When B2FeIrY (I-4m2) is calculated with MACE-MPA-0 (machine-learned potential), the G_H is 87.39 GPa, the Hill-averaged Young's modulus is 209.0 GPa, the elastic modulus C11 is 236.8 GPa, the elastic modulus C12 is 37.69 GPa, the elastic modulus C13 is 67.09 GPa and the elastic modulus C33 is 213.5 GPa. We ran r2SCAN meta-GGA on Zr2Mo2CrC5 (R3m) and found that its cell volume per atom is 11.0 Å^3/atom. When BiIn3Te2 (I4/mmm) is calculated with vdW-DF3-opt1, the heat of formation is -0.20 eV/atom. When X2-Y2SiO5 (C2/c) (+1.5% biaxial strain in the (010) plane, other dimensions held) is calculated with CAM-B3LYP, the calculated minimum vertical band gap is 9.547 eV. When unstrained Y2SiO5 (C2/c) is measured, the optical gap is 6.69 eV (8 K). When Nb2Pt2Se5Te3 (P3m1) is calculated with rVV10+SOC, the calculated energy gap is 0.00 eV. We ran HSE06 hybrid DFT on LiTe2Yb (R-3m) and found that its lattice parameter a is 4.266 Å, its unit-cell parameter c is 21.03 Å, its volumetric mass density is 6.541 g cm⁻³ and its average nearest-neighbor distance ⟨d_NN⟩ is 3.022 Å. We ran DFT (PBEsol) on BrCl2Rb3 (P-3m1) and found that its G_H is 7.90 GPa, its Hill-averaged Young's modulus is 20.29 GPa, its elastic modulus C11 is 25.74 GPa, its elastic modulus C12 is 8.83 GPa and its elastic modulus C13 is 12.56 GPa. We ran EAM (force field) on Co2Fe5Ni5 (C2/m) (remark: doubtful: it relaxed to a cell whose proportions differ from the given one's by over 8%) and found that its bulk modulus B is 146 GPa. We ran r2SCAN meta-GGA on HfO6PtSr2 (Fm-3m) (P = 10 GPa) and found that its lattice parameter a is 7.924 Å, its volumetric mass density is 8.609 g cm⁻³ and its average nearest-neighbor distance ⟨d_NN⟩ is 2.133 Å. When As3BiRu2 (Pm) is calculated with r2SCAN meta-GGA, the average distance from the Bi site to its 4 nearest neighbors is 2.699 Å. We ran r2SCAN meta-GGA on Au2NiPd3 (P4/mmm) (treated as non-magnetic) (remark: doubtful: it includes the strain energy of another functional's geometry) and found that its ΔE relative to the ferromagnetic (FM) start is 293.1 meV per Ni atom. We ran r2SCAN meta-GGA on RuSb4 (C2221) and found that its direction-averaged hole mass m_h (harmonic mean) is 0.746 m0. We ran revTPSS on BrCl4Cs2IIr (I4mm) (remark: doubtful: the smearing may have much effect on the result) and found that its largest atomic spin magnetic moment is 0.616 Bohr magnetons. When Fe4Pt3Mn (Pmmm) is calculated with HISS, the calculated energy gap is 0.00 eV. When Al5W (R32) ((10-10) in-plane biaxial strain of +2%, no out-of-plane cell relaxation) is calculated with OFR2, the near-Fermi-level density of states (DOS, window half-width ≈ 0.2 eV) is 0.275 states/eV per atom, the total energy per atom referenced to zero strain is 11.93 meV/atom and the half-trace of the in-plane stress tensor (compression negative) is 6.416 GPa. We ran TM on As4HgMgPb2 (I-4) (under biaxial strain of -0.5% in the (001) plane) and found that its cell volume per atom is 29.1 Å^3/atom. We ran MS0 on MgScHf (I4mm) and found that its heat of formation is -0.01 eV/atom. We ran PET-OMat-S (machine-learned potential) on CrF6Na (Fm-3m) (remark: without LO-TO splitting) and found that its top zone-centre optical mode is 646 cm-1. When CuF2O3W (P2_1/m) (P = 4 GPa) is calculated with DFT (PBEsol), the net magnetization is 0.14 μ_B/atom. When BiF5N2 (Immm) (under biaxial strain of -1.5% in the (100) plane) is calculated with rev-vdW-DF2, the cell volume per atom is 17.4 Å^3/atom. We ran r2SCAN meta-GGA on TaTi3C2Ge2 (Pmm2) and found that its longest Ta–neighbour distance in the first coordination sphere is 2.232 Å. When NbPtSSe3 (P3m1) is calculated with HSE06+D3(BJ), the heat of formation is -0.71 eV/atom. We ran Stillinger-Weber (force field) on 15R-ZnS (R3m) and found that its cell volume per atom is 19.7 Å^3/atom. In experiments on it, the volume is 19.85 Å³/atom (15-layer polytype, diffraction). We ran r2SCAN meta-GGA on BNiTa (Cmcm) (P = 4 GPa) and found that its lattice parameter a is 3.249 Å, its unit-cell edge length b is 13.15 Å, its unit-cell parameter c is 3.039 Å, its volumetric mass density is 12.81 g cm⁻³, its average nearest-neighbor distance ⟨d_NN⟩ is 2.127 Å and its shortest B–X distance (X in the first shell) is 1.783 Å.